Computed values

orthorhombic Ca₃C₃Se (Cmmm) / hybrid DFT (HSE06) / calculated minimum vertical gap between the valence and conduction bands: 1.10 eV / calculated energy gap including spin-orbit interaction: 1.01 eV
KLi2AcSb2 (P-3m1) / hybrid DFT (HSE06) / calculated minimum vertical gap between the valence and conduction bands: 1.75 eV / calculated energy gap including spin-orbit interaction: 0.98 eV / calculated min. direct gap (incl. SOC): 1.61 eV
tetragonal TaCrCuO₆ (P4₂nm) / r²SCAN+U / calculated minimum vertical gap between the valence and conduction bands: 0.31 eV / calculated energy gap including spin-orbit interaction: 0.26 eV
tetragonal MnSr₂TlO₅ (P4/mmm) / hybrid DFT (HSE06) / calculated minimum vertical gap between the valence and conduction bands: 2.52 eV / calculated energy gap including spin-orbit interaction: 2.12 eV
orthorhombic RuI₂Cl (Amm2) / hybrid DFT (HSE06) / calculated minimum vertical gap between the valence and conduction bands: 0.83 eV / calculated energy gap including spin-orbit interaction: 0.76 eV / calculated min. direct gap (incl. SOC): 0.76 eV
K2Ga4O7 (P-31m) / hybrid DFT (HSE06) / calculated minimum vertical gap between the valence and conduction bands: 4.93 eV / calculated energy gap including spin-orbit interaction: 4.89 eV
cubic BaZrO3 (Pm-3m) / hybrid DFT (HSE06) / calculated minimum vertical gap between the valence and conduction bands: 4.97 eV / calculated energy gap including spin-orbit interaction: 4.66 eV; vs observed: smallest direct gap 4.89 eV (cubic perovskite, UV-visible transmittance), band gap 5.0 eV (perovskite, powder, optical spectroscopy)
RbMnP3O9 (Pnma) / hybrid DFT (HSE06) / calculated minimum vertical gap between the valence and conduction bands: 5.43 eV
monoclinic Pu₂MgRb₂Se₆ (C2/m) / hybrid DFT (HSE06) / calculated minimum vertical gap between the valence and conduction bands: 1.35 eV
monoclinic ULi₂K₂Te₄ (C2/m) / hybrid DFT (HSE06) / calculated minimum vertical gap between the valence and conduction bands: 2.01 eV
KTcBrCl6 (C2) / hybrid DFT (HSE06) / calculated minimum vertical gap between the valence and conduction bands: 2.89 eV
monoclinic OsAgCsCl₆ (C2) / hybrid DFT (HSE06) / calculated minimum vertical gap between the valence and conduction bands: 1.58 eV
monoclinic InSe (C2/m) / hybrid DFT (HSE06) / calculated minimum vertical gap between the valence and conduction bands: 1.86 eV / calculated energy gap including spin-orbit interaction: 1.58 eV; vs observed: InSe (phase not stated): band gap 1.27 eV (single crystal, n-type, long-wavelength photoresponse cut-off, photocurrent spectrum cut-off); InSe (rhombohedral, R3m): smallest direct gap 1.35 eV
cubic Cr₄GaAgSe₈ (F-43m) / hybrid DFT (HSE06) / calculated minimum vertical gap between the valence and conduction bands: 0.56 eV
tetragonal SnPbPd₂Sc₂Li₂ (P-4m2) / hybrid DFT (HSE06) / calculated minimum vertical gap between the valence and conduction bands: 0.67 eV / calculated energy gap including spin-orbit interaction: 0.53 eV / calculated min. direct gap (incl. SOC): 0.64 eV
AgAu(CN)4 (P2/c) / hybrid DFT (HSE06) / calculated minimum vertical gap between the valence and conduction bands: 4.21 eV / calculated energy gap including spin-orbit interaction: 3.99 eV / calculated min. direct gap (incl. SOC): 4.11 eV
rhombohedral In₃PtNa₃O₈ (R-3m) / DFT (r2SCAN) / calculated minimum vertical gap between the valence and conduction bands: 2.50 eV / calculated energy gap including spin-orbit interaction: 2.30 eV
monoclinic Y₂Te₃ (C2/c) / hybrid DFT (HSE06) / calculated minimum vertical gap between the valence and conduction bands: 1.34 eV / calculated energy gap including spin-orbit interaction: 0.83 eV / calculated min. direct gap (incl. SOC): 1.30 eV
triclinic InZn₃CuS₅ (P1) / hybrid DFT (HSE06) / calculated minimum vertical gap between the valence and conduction bands: 2.18 eV / calculated energy gap including spin-orbit interaction: 2.17 eV
As2Se3 (P-3m1) / GW (G₀W₀@r²SCAN) / calculated minimum vertical gap between the valence and conduction bands: 0.81 eV / QP renormalization factor Z_VBM: 0.76 / quasiparticle weight at the conduction band minimum: 0.77 / calculated energy gap including spin-orbit interaction: 0.74 eV / calculated min. direct gap (incl. SOC): 0.74 eV; vs observed: As2Se3 (amorphous): optical gap 1.8 eV (approximate); As2Se3 (phase not stated): smallest direct gap 2.2 eV (single crystal, optical absorption and photoconduction)
KHgF6 (P-1) / hybrid DFT (HSE06) / calculated minimum vertical gap between the valence and conduction bands: 2.17 eV / calculated energy gap including spin-orbit interaction: 2.13 eV
tetragonal SnPb₂O₄ (P4₂/mbc) / hybrid DFT (HSE06) / calculated minimum vertical gap between the valence and conduction bands: 3.31 eV / calculated energy gap including spin-orbit interaction: 3.09 eV / calculated min. direct gap (incl. SOC): 3.13 eV
monoclinic Be₂SrTl₂F₈ (C2) / hybrid DFT (HSE06) / calculated minimum vertical gap between the valence and conduction bands: 6.01 eV / calculated energy gap including spin-orbit interaction: 5.46 eV / calculated min. direct gap (incl. SOC): 5.64 eV
orthorhombic MnSrO₂I (Cmcm) / hybrid DFT (HSE06) / calculated minimum vertical gap between the valence and conduction bands: 3.58 eV / calculated energy gap including spin-orbit interaction: 3.43 eV
Cs2KAu3Bi2 (R-3m) / hybrid DFT (HSE06) / calculated minimum vertical gap between the valence and conduction bands: 1.86 eV / calculated energy gap including spin-orbit interaction: 1.29 eV / calculated min. direct gap (incl. SOC): 1.75 eV
orthorhombic HfSr₂S₄ (Pbam) / GW (G₀W₀@r²SCAN) / calculated minimum vertical gap between the valence and conduction bands: 2.98 eV / QP renormalization factor Z_VBM: 0.77 / quasiparticle weight at the conduction band minimum: 0.79 / calculated energy gap including spin-orbit interaction: 2.97 eV / calculated min. direct gap (incl. SOC): 2.97 eV
CdSO3 (R-3) / hybrid DFT (HSE06) / calculated minimum vertical gap between the valence and conduction bands: 4.87 eV / calculated energy gap including spin-orbit interaction: 4.70 eV
CaAgVO4 (Pnma) / hybrid DFT (HSE06) / calculated minimum vertical gap between the valence and conduction bands: 3.94 eV / calculated energy gap including spin-orbit interaction: 3.72 eV
cubic CuLaO₃ (Pm-3m) / hybrid DFT (HSE06) / calculated minimum vertical gap between the valence and conduction bands: 2.27 eV
orthorhombic MoNpBi₂O₈ (Cmmm) / hybrid DFT (HSE06) / calculated minimum vertical gap between the valence and conduction bands: 1.52 eV
monoclinic YLa₂K₃Se₆ (C2/m) / hybrid DFT (HSE06) / calculated minimum vertical gap between the valence and conduction bands: 3.22 eV / calculated energy gap including spin-orbit interaction: 2.77 eV / calculated min. direct gap (incl. SOC): 3.20 eV
monoclinic PtBiO₃ (P2₁/m) / hybrid DFT (HSE06) / calculated minimum vertical gap between the valence and conduction bands: 1.97 eV / calculated energy gap including spin-orbit interaction: 1.70 eV / calculated min. direct gap (incl. SOC): 1.81 eV